Calculated properties

* BiSbTi₄O₁₁ (Cm, No. 8): PBEsol average electron effective mass 1.34 m0
* Mn₂Ge (P6₃/mmc, No. 194), (0001) biaxial strain, ε = -1%: r2SCAN calculated bandgap 0.0 eV
* Ba3La4O9 (R3): r²SCAN+D3(BJ) (remark: doubtful) direction-averaged hole mass m_h (harmonic mean) 2.294 m0
* KCuH2 (C2/m), +1% uniaxial strain along [001]: PBEsol wavenumber of the lowest-lying optical phonon at the Brillouin zone centre (negative if imaginary) 63.71 cm⁻¹, average electronic part of the relative permittivity 4.587, zero-frequency electronic refractive index (directional average) 2.142
* SnSi (Cm, No. 8): r2SCAN calculated bandgap 0.6 eV
* Pb₅Au₂O₈ (I4/mmm, No. 139): MACE-MPA-0 (machine-learned potential) volume 17 Å3/atom
* Na₃AuO (Pm3̄m, No. 221): WC average electron effective mass 0.24 m0
* CaHfGeO₅ (C2/c, No. 15), (001) biaxial strain, ε = +2%: HSE06 calculated direct gap E_g,dir 5.503 eV
* AgBiO₂ (P2₁/m, No. 11): r2SCAN (remark: without LO-TO splitting) highest optical phonon frequency at Γ 573 cm⁻¹
* Cd4Hg2STe5 (P3m1), +2% biaxial strain in the (0001) plane, other dimensions held: r2SCAN ⟨d_NN⟩ 2.797 Å, minimum first-shell distance around S 2.556 Å, longest S bond length in the first coordination shell 2.764 Å
* Ti2Ge (P63/mmc): r2SCAN volume 16 Å3/atom
* BaMn₂BiAs (I4mm, No. 107): v2-sregTM (remark: not the ground state) magnetic moment per atom 0.9 μB/atom
* Mg₂Cd₃SSe₄ (R3m, No. 160), (0001) biaxial strain, ε = -0.75%: HSE06 calculated direct gap E_g,dir 2.018 eV
* Y₄N₂O₃ (C2/m, No. 12): DD-RSH-CAM calculated direct gap E_g,dir 3.969 eV
* Pb₄S₃Se (Pmmm, No. 47): PET-OMat-S (machine-learned potential) volume 28 Å3/atom
* AuAlS2 (Pccm): PET-OMat-S+D3(BJ) (machine-learned potential) modulus of rigidity (Hill average) 16.46 GPa, Hill-averaged Young's modulus 41.40 GPa, Voigt-Reuss-Hill Poisson ratio ν_VRH 0.258
* TlRhF6 (R-3): HSE06 C33 73.88 GPa, C44 39.72 GPa, Voigt-Reuss-Hill Poisson ratio ν_VRH 0.202, aggregate compressional wave velocity V_P 3.105 km/s, S-wave velocity of the polycrystalline material 1.898 km/s, θ_D from the mean sound velocity 257.6 K
* RbZnP (P4/nmm, No. 129): PET-OMat-S (machine-learned potential) incompressibility 24 GPa
* InAl4N3As2 (I-4m2): MS1 formation energy from the elements -0.7 eV atom⁻¹
* Sr₄GeTeI₂ (P2/m, No. 10): rev-vdW-DF2 volume 38 Å3/atom
* MgTiRhAl (F4̄3m, No. 216): PBEsol volume 15 Å3/atom
* rutile SnO₂: optB88-vdW volume 12 Å3/atom [expt.: volume = 11.91 Å³/atom (diffraction)]
* NbVC (P4/nmm, No. 129): HISS calculated bandgap 0.0 eV
* MgCd₃SeTe₃ (R3m, No. 160): r2SCAN calculated bandgap 1.3 eV
* B1 PbTe, uniaxially strained by +3.6% along [111], zero transverse strain: SG4 elastic strain energy 8.255 meV per atom, axial stress under uniaxial loading (tensile positive) 2.196 GPa
* PtNiSi (P4/nmm, No. 129): r2SCAN a-axis length 3.555 Å, c 6.002 Å, ρ_calc 12.34 g/cc, ⟨d_NN⟩ 2.321 Å, avg. distance from Ni to its 12 NNs 2.542 Å
* CrNi₂Ag (P4/mmm, No. 123), under 10 GPa pressure: N12 (remark: without LO-TO splitting) highest optical phonon frequency at Γ 316 cm⁻¹
* Zr2MoCN (C2): r²SCAN-L density of states within about 0.2 eV of the Fermi energy 0.390 states/eV per atom
* Ti₂MoZr₆N₃ (C2/m, No. 12): PBEsol formation energy from the elements -1.0 eV atom⁻¹
* hawleyite (CdS), (111) biaxial strain, ε = +3%: WC volume 26 Å3/atom [expt.: unstrained CdS (F-43m): volume = 24.81 Å³/atom (diffraction)]
* TaTiN (P4/nmm): r²SCAN-L formation energy from the elements -0.9 eV atom⁻¹
* Mg₃PI₃ (Pm, No. 6): PBEsol wavenumber of the lowest-lying optical phonon at the Brillouin zone centre (negative if imaginary) 26.83 cm⁻¹, average electronic part of the relative permittivity 4.504, zero-frequency electronic refractive index (directional average) 2.122